Calculated properties

compound  space group  method  result
tetragonal BaAg2Ge2  I4/mmm  LDA  bulk modulus K 77 GPa
orthorhombic Gd2ZrO5  Pnma  an estimate of Ce³⁺'s light (PBEsol ΔSCF and a learned potential's force constants)  predicted Stokes shift ΔS of the Ce³⁺ activator 0.47 eV; estimated FWHM of each of the two Ce³⁺ emission bands at room temperature 292 meV